[r²SCAN+U] triclinic Li₁₃Co₆RuO₂₀ [#1]: maximum atomic magnetic moment μ_max = 1.48 μB, magnetisation μ0M = 0.00 T
[r²SCAN+rVV10] Hf5Ag3B [P63/mcm]: calculated Eg = 0.00 eV
[DFT-r2SCAN] Ni2Ga3Bi [P-3m1], no spin: calculated Eg = 0.00 eV
[r²SCAN+U] triclinic Li₂FeTeO₆ [#1]: crystallographic density Dx = 4.75 g/cm3
[G₀W₀@r²SCAN (with r²SCAN's spin-orbit coupling added)] rhombohedral TlHg(NO₂)₃ [#146]: minimum vertical band gap from one-shot GW with spin-orbit coupling = 4.12 eV, calculated difference between the direct and fundamental band gaps (G0W0+SOC) = 0.77 eV
[r²SCAN+rVV10] trigonal Li₂NiS₂ [#164]: maximum atomic magnetic moment μ_max = 1.48 μB, magnetisation μ0M = 0.00 T, energy of the lowest non-ferromagnetic order relative to the ferromagnetic state = -7 meV per magnetic atom
[DFT-r2SCAN] orthorhombic LuNiGe₂ [#63]: rigidity modulus = 34.6 GPa, E = 94 GPa
[DFT-r2SCAN] tetragonal TaZn₄ [#123], NSP calculation: formation enthalpy = -0.07 eV atom⁻¹
[DFT-PBE] tetragonal Gd₂ScCu [#139]: magnetic moment = 0.00 μB/atom
[DFT-r2SCAN] orthorhombic K₄PdSn₄ [#23]: formation enthalpy = -0.38 eV atom⁻¹
[r²SCAN+rVV10] orthorhombic Li₇N₂Br [#65]: crystallographic density Dx = 2.00 g/cm3, E_compound − E_competing phases = 3 meV/atom, cohesive energy (E_coh) = 2.96 eV atom⁻¹
[DFT-r2SCAN] K2Ti(TeO3)3 [P63/m]: magnetic moment = 0.00 μB/atom
[r²SCAN+U] Na7Mn2Cl8F3 [R-3m]: formation enthalpy = -2.19 eV atom⁻¹
[DFT-r2SCAN] orthorhombic MnFeSi [#62]: atomic volume = 12.2 Å^3/atom
[DFT-r2SCAN] ZrCuSiAs-type LaMnAsO [P4/nmm]: crystallographic density Dx = 6.15 g/cm3, cohesive energy (E_coh) = 5.42 eV atom⁻¹
[DFT-r2SCAN] tetragonal LaFeNi₈Ga₄ [#140]: formation enthalpy = -0.39 eV atom⁻¹
[DFT-HSE06] low-temperature orthorhombic NaCN [Pmmn]: calculated Eg = 6.88 eV
[DFT-r2SCAN] monoclinic Ba₂P₇Br [#11]: magnetic moment = 0.00 μB/atom
[r²SCAN+U+rVV10] Cr2BF9 [P4132]: formation enthalpy = -2.94 eV atom⁻¹
[DFT-HSE06] Cs2In3Sb3Te [Cm]: calculated Eg^dir = 1.33 eV
[DFT-r2SCAN] hexagonal Au₂InBi₂ [#194], NSP calculation: atomic volume = 26.3 Å^3/atom
[DFT-r2SCAN] CaNb2N2 [R-3m]: crystallographic density Dx = 6.18 g/cm3, E_compound − E_competing phases = 52 meV/atom, cohesive energy (E_coh) = 6.03 eV atom⁻¹, density of states at the Fermi level = 0.24 per eV per atom
[r²SCAN+U] orthorhombic CuVO₄ [#74]: formation enthalpy = -1.57 eV atom⁻¹
[r²SCAN+rVV10] monoclinic AuScF₈ [#12]: calculated Eg^dir = 2.04 eV
[DFT-r2SCAN] rhombohedral KNbO₃ [#160]: atomic volume = 27.8 Å^3/atom [experiment: KNbO3 (P4mm): volume 12.98 Å³/atom (diffraction)]
[DFT-PBE] hexagonal Sc₅Ga₃ [#193]: magnetic moment = 0.00 μB/atom
[r²SCAN+D4] triclinic NH₄PBr₄ [#2]: atomic volume = 22.6 Å^3/atom
[DFT-r2SCAN] EuPt2Al2 [P-3m1]: maximum atomic magnetic moment μ_max = 6.75 μB, magnetisation μ0M = 0.00 T, magnitude of the spin polarisation P at the Fermi energy = 0.0 %, energy of the lowest non-ferromagnetic order relative to the ferromagnetic state = -5 meV per magnetic atom
[DFT-r2SCAN] orthorhombic La₆RuSi₃ [#71]: formation enthalpy = -0.57 eV atom⁻¹
[the RPA on formation and cohesion (on PBEsol's orbitals)] cubic Rh₂CuSi [#225]: random-phase-approximation (RPA) formation energy = -0.55 eV atom⁻¹, RPA atomization energy per atom = 5.14 eV atom⁻¹
[DFT-r2SCAN] tetragonal Cs₂PdF₅ [#123]: calculated Eg = 1.20 eV
[DFT-r2SCAN] CoSi2 [I41/acd]: crystallographic density Dx = 5.21 g/cm3, E_compound − E_competing phases = 61 meV/atom, cohesive energy (E_coh) = 5.03 eV atom⁻¹, density of states at the Fermi level = 0.24 per eV per atom [experiment: CoSi2 (Fm-3m): cohesive energy 341.1 kcal/mol (latent heat of sublimation); CoSi2 (cubic, Fm-3m): density 4.9 g/cm³ (298 K)]